First-principles data

CsGeBr3 (P212121), (101)-oriented surface by HSE06, as a correction to r2SCAN+rVV10 -> HSE06-calculated ionization energy (IE) 6.05 eV, E_vac − E_C (HSE06) 2.35 eV
Ni2TiRe2TeO14 (R3), (0001)-oriented surface by HSE06, as a correction to r2SCAN+U+rVV10 -> HSE06-calculated ionization energy (IE) 9.67 eV, depth of the HSE06 conduction band edge below the vacuum level at the most stable surface 5.81 eV
NiMn3O8·4H2O (P-1), (001) surface by HSE06, as a correction to r2SCAN+rVV10 -> HSE06-calculated ionization energy (IE) 8.86 eV, depth of the HSE06 conduction band edge below the vacuum level at the most stable surface 6.52 eV
Cs3LuH6 (P-1), (1-10)-oriented surface by HSE06, as a correction to r2SCAN (remark: the crystal distorts in a learned potential) -> HSE06-calculated ionization energy (IE) 5.21 eV, E_vac − E_C (HSE06) 1.51 eV
TcBTeO8 (C2221), (010)-oriented surface by HSE06, as a correction to r2SCAN+rVV10 -> HSE06-calculated ionization energy (IE) 6.97 eV, depth of the HSE06 conduction band edge below the vacuum level at the most stable surface 5.82 eV
CuCl2 (Cmc21), (010)-oriented surface by HSE06, as a correction to r2SCAN+rVV10 -> HSE06-calculated ionization energy (IE) 8.30 eV, depth of the HSE06 conduction band edge below the vacuum level at the most stable surface 5.74 eV
FrRbS (R-3m), (0001) surface by HSE06, as a correction to r2SCAN+rVV10 -> HSE06-calculated ionization energy (IE) 2.95 eV, depth of the HSE06 conduction band edge below the vacuum level at the most stable surface 0.41 eV
UV2O7(SeO3) (P-1), (10-1) surface by HSE06, as a correction to r2SCAN+rVV10 -> HSE06-calculated ionization energy (IE) 9.03 eV, E_vac − E_C (HSE06) 5.47 eV
Ag2WS4 (I-42m), (001)-oriented surface, against: water by HSE06, with the vacuum from r2SCAN+rVV10 -> HSE06-calculated ionization energy (IE) 6.21 eV, E_vac − E_C (HSE06) 4.26 eV
Sr2CaWO6 (P21/c), (001) surface, against: GaN by HSE06, as a correction to r2SCAN (remark: from the mean of two faces 1.3 eV apart; about 1.7 eV more on a face of like energy) -> HSE06-calculated ionization energy (IE) 6.15 eV, E_vac − E_C (HSE06) 1.45 eV
MnV4O8(AsO4)3 (P-4), (001)-oriented surface by HSE06, as a correction to r2SCAN+rVV10 -> HSE06-calculated ionization energy (IE) 9.09 eV, depth of the HSE06 conduction band edge below the vacuum level at the most stable surface 6.36 eV
MoTe2 (P63/mmc), (0001) surface, against: TiO2 by HSE06, as a correction to r2SCAN+rVV10 -> HSE06-calculated ionization energy (IE) 4.82 eV, E_vac − E_C (HSE06) 3.94 eV [experimental value: ionisation energy = 4.9 eV ((0001) face, photoemission); MoTe2 (P63/mmc): electron affinity = 4.14 eV (film, 5.6 nm, UPS valence edge combined with the Tauc gap)]
ScVO4 (Pnma), (110) surface by HSE06, as a correction to r2SCAN+rVV10 -> HSE06-calculated ionization energy (IE) 8.86 eV, depth of the HSE06 conduction band edge below the vacuum level at the most stable surface 4.04 eV
Ga(OH)2F (P212121), (100)-oriented surface, against: InP by HSE06, as a correction to r2SCAN+rVV10 (remark: about 0.6 eV more on a face of like energy) -> HSE06-calculated ionization energy (IE) 9.38 eV, E_vac − E_C (HSE06) 3.41 eV
Lu2Hf2O7 (Ama2), (110) surface, against: InP by HSE06, as a correction to r2SCAN -> HSE06-calculated ionization energy (IE) 7.46 eV, E_vac − E_C (HSE06) 2.17 eV
Cd6(SH)S5Cl (Pmc21), (010)-oriented surface by HSE06, as a correction to r2SCAN+rVV10 -> HSE06-calculated ionization energy (IE) 8.11 eV, depth of the HSE06 conduction band edge below the vacuum level at the most stable surface 5.75 eV